Calculated properties

| compound | space group | case | theory | remark | result | measured |
|---|---|---|---|---|---|---|
| cubic MgPd₂Cu (110) | Fm3̄m, No. 225 | 8.6 Å film | HSE06 hybrid DFT | - | mean density of states in a window of roughly ±0.2 eV centred on EF 0.184 states/eV per atom | - |
| tetragonal V₇Sn | I4/mmm, No. 139 | - | r2SCAN meta-GGA | - | heat of formation -0.05 eV atom⁻¹ | - |
| 6R-CaSi₂ | - | - | r2SCAN meta-GGA | - | atomic volume 21.9 Å^3/atom | CaSi2 (P-3m1): volume 22.25 Å³/atom (diffraction) |
| orthorhombic GeSi₅ | Pmn2₁, No. 31 | Ga_Ge, 1 in 4 | SCAN+rVV10 | doubtful: it includes the strain energy of another functional's geometry | substitution energy E_sub 0.75 eV | - |
| ScMnAlS4 | Imma | - | DFT (PBEsol) | - | mean density of states in a window of roughly ±0.4 eV centred on EF 0.223 states/eV per atom; largest atomic spin magnetic moment 4.133 Bohr magnetons | - |
| Hf₂Si | - | (101̄0) surface slab, about 12 Å thick, with Zr for the outermost Hf | r2SCAN meta-GGA | - | electron work function 3.74 eV | - |
| trigonal PtNi₃Cu₂Al₄ (112̄0) | P3m1, No. 156 | 4.0 Å film | HSE06 hybrid DFT | - | mean density of states in a window of roughly ±0.2 eV centred on EF 0.397 states/eV per atom | - |
| monoclinic MoVPt₂Se₈ | P2, No. 3 | two-dimensional structure, 1 layer | rVV10 | - | largest atomic spin magnetic moment 0.919 Bohr magnetons | - |
| monoclinic PdAgCu₄Sn₂ | Pm, No. 6 | - | HSE06 hybrid DFT | - | mean density of states in a window of roughly ±0.4 eV centred on EF 0.250 states/eV per atom | - |
| RbBC4N4 | I41/a | neutral C-on-B antisite, 40-atom cell | Hartree-Fock | - | total spin magnetic moment of the cell 1 Bohr magnetons; largest atomic spin magnetic moment 0.107 Bohr magnetons | - |
| hexagonal NpIrSn (101̄0) | P6̄2m, No. 189 | 6.3 Å film | DFT (PBEsol) | - | mean NN distance 2.728 Å; film thickness measured between the outermost atomic centers 4.881 Å; minimum interatomic distance 2.659 Å | - |
| orthorhombic Rh₃P₂ | C222, No. 21 | Bi_P, 1 in 12 | r2SCAN meta-GGA | - | mean density of states in a window of roughly ±0.4 eV centred on EF 0.398 states/eV per atom | - |
| cubic TiVFeCo (110) | F4̄3m, No. 216 | 4.1 Å film | DFT (PBEsol) | - | mean density of states in a window of roughly ±0.2 eV centred on EF 1.121 states/eV per atom; largest atomic spin magnetic moment 0.000 Bohr magnetons | - |
| Mg4RhPd2Au | R-3m | - | DFT (PBEsol) | - | heat of formation -0.60 eV atom⁻¹ | - |
| triclinic Zn₁₃Fe₂S₆Se₉ | P1, No. 1 | far pair | HSE06 hybrid DFT | - | calculated widest band gap in the vicinity of the Fermi level 2.479 eV; calculated ε(lowest unoccupied) − ε(highest occupied) 2.479 eV; total spin magnetic moment of the cell 8 Bohr magnetons; largest atomic spin magnetic moment 3.560 Bohr magnetons | - |
| perovskite-type CdGeO₃ | - | - | HSE06 hybrid DFT | - | heat of formation -1.40 eV atom⁻¹ | - |
| trigonal SrNi₂F₆ (112̄0) | P3̄1m, No. 162 | 7.8 Å film | DFT (PBEsol) | - | CBM depth below vacuum 4.99 eV | - |
| Nb7Mo5 | Cmmm | neutral Mo vacancy (next to 4 Mo and 4 Nb), 24-atom cell, Mo-rich | r2SCAN meta-GGA | - | formation enthalpy 3.70 eV | - |
| orthorhombic Ru₃Rh₂CoAl₆ (001) | Immm, No. 71 | 6.3 Å film | r2SCAN meta-GGA | - | electron work function 4.75 eV | - |
| CuI3 | P-1 | - | PBEsol+DMFT | - | largest paramagnetic-state d-shell local moment at long times 0.014 Bohr magnetons; largest unscreened (instantaneous) d-shell local moment 0.257 Bohr magnetons | - |
| orthorhombic NbReS₂Te₂ (110) | Imm2, No. 44 | 10.2 Å film | r2SCAN meta-GGA | - | mean density of states in a window of roughly ±0.2 eV centred on EF 0.375 states/eV per atom | - |
| tetragonal Au₄Cu₄Sn (001) | I4/m, No. 87 | 6.5 Å film | vdW-DF2 | doubtful: it includes the strain energy of another functional's geometry | surface energy γ 0.41 J/m² | - |
| CaMgP | I4/mmm | neutral P vacancy, 30-atom cell, from the pure elements | DFT (PBEsol) | - | formation enthalpy 3.34 eV | - |
| CrBr2 | P42/mnm | (001) surface, 7.5 Å film | SevenNet-0 (machine-learned potential) | - | surface energy γ 0.44 J/m² | - |